crystal; space group; case; functional; mean atomic volume [Å³ per atom]; observed
Fe₅Li₂O₈; P1, triclinic; -; r2SCAN+U; 12.3; -
RbFeS₂O₈; C2/m, monoclinic; -; r2SCAN+U; 15.5; -
MgLiBO₃; P1̄, triclinic; -; r2SCAN meta-GGA; 9.5; -
Li₄H₇N₃; P1, triclinic; -; HSE06 hybrid DFT; 8.4; -
imiterite (HgAg₂S₂); -; -; r2SCAN+D4; 20.4; volume 20.34 Å³/atom (diffraction)
Bi₂YLi₂K; P3̄m1, trigonal; -; r2SCAN meta-GGA; 28.9; -
Al₂LiRbSe₄; Cc, monoclinic; -; HSEsol; 26.7; -
BeLi₂S₂; P4̄m2, tetragonal; -; DFT (PBE); 14.7; -
Ta₇S; P4/nmm, tetragonal; no spin; r2SCAN+rVV10; 17.6; -
RhFeSr₂O₆; P6̄m2, hexagonal; -; r2SCAN meta-GGA; 12.1; -
monoclinic InLi₃Cl₆; -; -; r2SCAN meta-GGA; 21.3; -
La2SI2; R-3m; -; r2SCAN+rVV10; 34.0; -
pre-perovskite TiPbO₃; -; -; r2SCAN meta-GGA; 14.7; volume 14.65 Å³/atom (293 K, diffraction)
Ge₃Te₂Se; P3m1, trigonal; -; DFT (PBE); 26.6; -
CuK₄Se₃; I4/m, tetragonal; no spin; r2SCAN meta-GGA; 27.6; -
CuSeS₈; C2, monoclinic; -; DFT (PBE); 38.1; -
BaCaSn; I4/mmm; -; r2SCAN meta-GGA; 39.3; -
KCrO2; P63/mmc; -; DFT (PBE); 12.2; KCrO2 (R-3m): volume 11.97 Å³/atom (diffraction)
Al₂Be₂Fe; C2/m, monoclinic; -; r2SCAN meta-GGA; 12.4; -
BaKSb; Pnma, orthorhombic; -; r2SCAN meta-GGA; 41.2; -
WVN₂; P6₃/mmc, hexagonal; no spin; r2SCAN meta-GGA; 9.4; -
LiAuO2; P42/mmc; -; r2SCAN meta-GGA; 11.7; -
cubic BiAuCa; -; -; DFT (PBE); 28.2; volume 26.80 Å³/atom (diffraction)
AlIn₂I₇; P1, triclinic; -; r2SCAN+rVV10; 43.4; -
Fe₃MgB₈O₁₆; C2, monoclinic; -; r2SCAN+U; 8.1; -
Na2ZnAlF7; Imma; -; r2SCAN meta-GGA; 11.9; volume 11.93 Å³/atom (diffraction)
Ni₆Mo₂Ta₁₁; Cmmm, orthorhombic; -; r2SCAN meta-GGA; 15.4; -
Rb₄CsBr₅; Cmcm, orthorhombic; -; r2SCAN meta-GGA; 44.4; -
Na2Y2SnTe5; R3m; -; r2SCAN meta-GGA; 32.2; -
NiZrMg; Fmmm, orthorhombic; -; r2SCAN meta-GGA; 17.8; -
GdSBr; P2₁/c, monoclinic; -; r2SCAN+D3; 26.2; -
CsPS₃; Immm, orthorhombic; -; r2SCAN meta-GGA; 31.6; -